We ran GAM on Mo2RhCo (space group Pmmm) and found that its average volume per atom is 13.9 Å³/atom.

When Ru (P63/mmc) is measured, the volume is 13.57 Å³/atom (diffraction). We ran PET-OMat-S (machine-learned potential) on hexagonal close-packed elemental ruthenium and found that its average volume per atom is 13.8 Å³/atom.